Calculated properties

[PET-OMat-S (machine-learned potential)] tetragonal zirconium niobium nitride (ZrNbN₂) (P4/mmm), ε = +2% along [001], all other strain components zero: E(ε) − E(0) = 7.233 meV per atom, σ_uniaxial (tensile > 0) = 9.516 GPa
[MACE-MPA-0 (machine-learned potential)] tetragonal intermetallic Fe₅Rh₄Ir (P4/m): lowest zone-centre optic mode frequency (negative when imaginary) = 81.42 cm-1
[PBEsol] orthorhombic Zr₃CN₂ (Immm): mean atomic volume = 12.1 A^3/atom
[PBE+D3(BJ)] Ta3SnS8 (Imm2): E_f = -0.87 eV atom⁻¹
[PBE+D3] tetragonal Al₅P₃As₂ (I4̄m2) (remark: doubtful: it includes the strain energy of another functional's geometry): E_f = -0.57 eV atom⁻¹
[LDA] hexagonal scandium nitride (ScN) (P6₃/mmc), -0.75% equibiaxial strain in (0001) (remark: doubtful: the gap is so narrow that the bands may be inverted): hole eff. mass (directional harmonic avg.) = 0.329 mₑ
[EAM (force field)] CoTi2Al (R3m) (remark: doubtful: it relaxed to a cell whose proportions differ from the given one's by over 8%): mean atomic volume = 15.9 A^3/atom
[HSE06@PBE] orthorhombic indium aluminum nitride (InAl₃N₄) (Pmn2₁): computed min. direct gap = 3.278 eV
[r²SCAN] rhombohedral yttrium lutetium oxide (YLuO₃) (R3̄c): mean atomic volume = 13.9 A^3/atom
[r2SCAN+D3(BJ)] tin disulfide (SnS₂), sheet, uniaxially strained by +4% along a shortest lattice vector, transverse dimensions unchanged: conduction band minimum below the vacuum level = 5.42 eV
[PBEsol] tetragonal barium tantalum tin oxide (Ba₂TaSnO₆) (P4/mmm), +3% equibiaxial strain in (001): strain perpendicular to the (001) plane = -1.203 %
[PBE] trigonal indium gallium aluminum nitride (In₂GaAlN₄) (P3m1), +1% equibiaxial strain in (112̄0): computed band-gap energy = 0.41 eV
[PBEsol] orthorhombic Sn₉Si₃O₁₆ (C222): hole eff. mass (directional harmonic avg.) = 1.540 mₑ
[HSEsol] tetragonal lead tin titanium oxide (Pb₂SnTiO₆) (P4mm): computed min. direct gap = 3.436 eV
[r²SCAN] orthorhombic intermetallic MnPtPdNi (Pmmm): net magnetic moment μ = 1.31 μB per atom
[PBEsol] rhombohedral TiHfCN (R3̄m): electronic density of states near the Fermi level (within about 0.2 eV) = 0.314 states/eV per atom
[PBEsol] orthorhombic intermetallic Fe₅Ni (Cmmm): electronic density of states near the Fermi level (within about 0.2 eV) = 0.870 states/eV per atom, electron spin polarization in an energy window around E_F = -45.25 %, maximum spin magnetic moment on a single atom = 2.749 μB
[PET-OMAD-S+D3(BJ) (machine-learned potential)] monoclinic In₄SeS₃ (Pm): lowest zone-centre optic mode frequency (negative when imaginary) = 33.88 cm-1
[TPSS] cubic SRO (Pm3̄m) (remark: doubtful): electronic density of states near the Fermi level (within about 0.2 eV) = 0.363 states/eV per atom, maximum spin magnetic moment on a single atom = 1.244 μB; vs expt.: SrRuO3 (Pnma): ordered moment 1.4 μB (for Ru, at a low temperature, by neutron diffraction, on a powder)
[PBE] monoclinic scandium indium nitride (Sc₃InN₄) (C2/m), +1.5% equibiaxial strain in (001): electron effective mass m* = 0.53 mₑ
[PBEsol] fcc aluminum: density of states at the Fermi energy = 0.413 states/eV per atom, average electron speed at the Fermi level = 14.32 10⁵ m/s
[LDA] hexagonal Ni₆TaGeSi (P6̄), at the lattice parameters of Pt₆TaGeSi: electronic density of states near the Fermi level (within about 0.2 eV) = 0.528 states/eV per atom
[GFN1-xTB (tight binding)] monoclinic cadmium zinc gallium oxide (CdZnGa₄O₈) (C2/m): bulk modulus B = 97 GPa
[PBEsol] L12-ordered CoPd₃: net magnetic moment μ = 0.80 μB per atom; vs expt.: CoPd3 (phase not stated): saturation moment per atom 0.84 μB